{"formula": "BaO", "sg": "P63/mmc", "case": "at 4 GPa", "expt.": "BaO (Fm-3m) at ambient pressure: band gap 3.9 eV", "xc": "DFT-PBEsol", "calculated bandgap energy [eV]": 2.12}
{"formula": "CdS₆Sn₅", "sg": "C2/m, #12", "xc": "DFT-r2SCAN", "calculated bandgap energy [eV]": 0.36}
{"formula": "Ti2IrCu5", "sg": "C222", "xc": "WC", "calculated bandgap energy [eV]": 0.00}
{"formula": "GaIn₆P₇", "sg": "R3m, #160", "xc": "DFT-r2SCAN", "calculated bandgap energy [eV]": 0.85}
{"formula": "CuPd₂Zn", "sg": "Fm3̄m, #225", "case": "+1.6% biaxial (110) strain at constant perpendicular cell length", "xc": "DFT (LDA)", "calculated bandgap energy [eV]": 0.00}
{"formula": "LaGa2AlSb4", "sg": "C2/m", "case": "on the lattice of InGa2AlSb4", "xc": "DFT (LDA)", "calculated bandgap energy [eV]": 0.00}
{"formula": "Cu₃PTe₄", "sg": "P4̄3m, #215", "xc": "AM05+SOC", "calculated bandgap energy [eV]": 0.00}
{"formula": "Cd₃HgSeTe₃", "sg": "P3m1, #156", "xc": "B1WC", "calculated bandgap energy [eV]": 0.76}
{"formula": "K₂PRb", "sg": "Fm3̄m, #225", "xc": "DFT-HSE06", "calculated bandgap energy [eV]": 1.60}
{"formula": "SrMg4Ge3", "sg": "P4/mmm", "xc": "DFT-HSE06", "calculated bandgap energy [eV]": 0.00}
{"formula": "CaMg₂S₃", "sg": "P3̄m1, #164", "xc": "DFT-HSE06", "calculated bandgap energy [eV]": 3.87}
{"formula": "strontium aluminum niobate", "sg": "P4/mmm, #123", "xc": "DFT (LDA)", "calculated bandgap energy [eV]": 0.55}
{"formula": "IrSnTa", "sg": "F4̄3m, #216", "expt.": "optical gap 2.4 eV (diffuse reflectance)", "xc": "B3PW91", "calculated bandgap energy [eV]": 2.03}
{"formula": "HfSeTe", "sg": "P3m1, #156", "case": "at 4.5 gigapascals", "xc": "DFT-HSE06", "calculated bandgap energy [eV]": 0.00}
{"formula": "Li₂S₄ScY", "sg": "P2/m, #10", "xc": "PBE0-1/3", "calculated bandgap energy [eV]": 3.95}
{"formula": "In₂Mg₆N", "sg": "P4/mmm, #123", "xc": "DFT-r2SCAN", "calculated bandgap energy [eV]": 0.00}
{"formula": "CsFr₂H₃", "sg": "I4/mmm, #139", "xc": "TASK", "calculated bandgap energy [eV]": 4.36}
{"formula": "GeSb₃", "sg": "R3̄m, #166", "xc": "HSEsol", "calculated bandgap energy [eV]": 0.00}
{"formula": "spinel CdIn2O4", "sg": "Fd-3m", "case": "-1.2% biaxial strain in the (111) plane", "xc": "DD-RSH-CAM", "calculated bandgap energy [eV]": 3.74}
{"formula": "Cl₄SSc₄Se₃", "sg": "Fmm2, #42", "case": "+2% biaxial (001) strain at constant perpendicular cell length", "xc": "LAK", "calculated bandgap energy [eV]": 2.12}
{"formula": "Zn4N2BrI", "sg": "R-3m", "xc": "DFT-HSE06", "calculated bandgap energy [eV]": 0.00}
{"formula": "Mg₂Pd₃Sc", "sg": "P4/mmm, #123", "case": "-1.5% [110] uniaxial strain", "xc": "rev-vdW-DF2", "calculated bandgap energy [eV]": 0.00}
{"formula": "AlAs₄GaIn₄Sb₂", "sg": "P1, #1", "xc": "TPSSh", "calculated bandgap energy [eV]": 0.39}
{"formula": "C₂VW₂", "sg": "Immm, #71", "xc": "DFT-HSE06", "calculated bandgap energy [eV]": 0.00}